Computed values

Nb2RhAl3 in P6_3/mmc, #194 was studied in WC, where its density of states within about 0.4 eV of the Fermi level equals 0.597 states/eV per atom.

Within DFT-r2SCAN, P substituting for Ge (P_Ge) (site 4 of 6) in SnGe3 in P-6m2, #187 (substitution level 1/36) (remark: doubtful) is found to have a substitution energy of 0.11 eV.

Within rev-vdW-DF2, GeSi4C4Sn in Cm, #8 is found to have a density of states within about 0.4 eV of the Fermi level of 0.108 states/eV per atom.

A 2D sheet of Hf2ZrS2Se4 was studied in TASK, where its calculated widest gap near the Fermi level equals 1.547 eV and its calculated gap between filled and empty levels equals 1.547 eV.

Within DFT-HSE06, In5P4As in I-4, #82 is found to have a calculated smallest direct gap of 1.172 eV.

Within N12, a neutral missing Sb atom (v_Sb) (site 5 of 5) in In6AsSb5 in C2, #5 (36-atom simulation cell, with respect to the elemental phases) (remark: doubtful: it includes the strain energy of another functional's geometry) is found to have a formation energy of 2.54 eV.

O substituting for Cl (O_Cl) in a sheet of TeAsCl (substitution level 1/12) was studied in DFT-HSE06 (remark: doubtful), where its electron affinity equals 5.34 eV.

The (110) facet of Y5ScCu4 in P4/mmm, #123 (slab thickness = 4.8 Å) was studied in PET-OMat-S (machine-learned potential), where its surface energy equals 0.82 J/m².

Within DFT-PBEsol, Ta substituting for Ti in TiAuAl in F-43m (1 in 8) is found to have a substitution energy of 1.54 eV.

The (101) facet of MoIr5Al4 in P4/mmm, #123 (slab thickness = 11.4 Å) was studied in DFT-r2SCAN, where its density of states within about 0.2 eV of the Fermi level equals 0.358 states/eV per atom.

A neutral Ga-on-Cr antisite defect (Ga_Cr) (6-fold site) in Cr3GaC2 in P6_3/mmc, #194 (supercell size: 48 atoms) was studied in r²SCAN+rVV10, where its density of states within about 0.4 eV of the Fermi level equals 0.458 states/eV per atom, its spin polarisation near the Fermi level equals 48.57 %, its net spin moment of the cell equals 40.41 μB and its largest spin moment on one atom equals 1.998 μB.

Cd3Ga in Cmcm, #63 was studied in vdW-DF3-opt1 (remark: doubtful: it includes the strain energy of another functional's geometry), where its formation energy equals 0.06 eV per atom.

In experiments on GaP (P63mc), the band gap is 2.19 eV (nanostructure, film, 10 K, photoluminescence excitation). Nb substituting for Ga (Nb_Ga) in wurtzite GaP (substitution level 1/18) was studied in AK13, where its calculated widest gap near the Fermi level equals 1.415 eV and its calculated gap between filled and empty levels equals 1.415 eV.

Te substituting for Se (Te_Se) in MgCdSSe in Pmc2_1, #26 (substitution level 1/8) was studied in DFT (LDA), where its calculated widest gap near the Fermi level equals 1.393 eV and its calculated gap between filled and empty levels equals 1.393 eV.

The (11-20) facet of TiCu2Al4 in R3m, #160 (slab thickness = 5.6 Å) was studied in SG4, where its density of states within about 0.2 eV of the Fermi level equals 0.536 states/eV per atom.

Within DFT-HSE06, the (100) surface of HfTiS4 in P21 (11.6 Å film) is found to have an electron affinity of 5.29 eV.

Within SevenNet-l3i5 (machine-learned potential), In4PAs2Sb in I-42m, #121 is found to have a lowest optical phonon at the zone centre (negative if imaginary) of 49.29 cm⁻¹.

Within DFT-r2SCAN, CuAg3Si2S2Se4 in P1, #1 is found to have a hole mass (harmonic mean over directions) of 1.112 m_e and an energy of mixing from Cu2SiSSe2 and Ag2SiSSe2 in the Cmc21 structure of 7.418 meV/atom.

Within HSE12+SOC, Ta3Nb4Mo in Im-3m, #229 is found to have a calculated band gap of 0.00 eV.

A neutral Te-on-I antisite in AgIn2Te3I in P1 (28-atom cell, from the pure elements) was studied in DFT-HSE06 (remark: doubtful: it includes the strain energy of another functional's geometry), where its formation energy equals 1.43 eV.

Measurements on Sr3CoIrO6 (R-3c) find an ordered moment of 3.6 μB (for Co, 4 K, neutron powder diffraction). Sr3CoIrO6 in R-3c was studied in DFT-PBEsol (remark: doubtful: the run may have ended in a false, metastable or unconverged electronic or spin state), where its density of states within about 0.4 eV of the Fermi level equals 0.479 states/eV per atom, its spin polarisation near the Fermi level equals -53.36 % and its largest spin moment on one atom equals 2.623 μB.

Within DFT-HSE06, the (11-20) facet of Ti2SnN in P6_3/mmc, #194 (slab thickness = 4.7 Å) is found to have a work function of 3.44 eV.

A neutral Cu-on-Mn antisite defect (Cu_Mn) in MnCu3Te4 in P-43m, #215 (32-atom simulation cell, with respect to the elemental phases) was studied in DFT-PBEsol, where its formation energy equals 0.67 eV.

A neutral Mo-on-Ta antisite (next to 5 Mo and 9 Ta) in TaMo in P4/nmm (32-atom cell) was studied in DFT-PBEsol, where its density of states within about 0.4 eV of the Fermi level equals 0.634 states/eV per atom.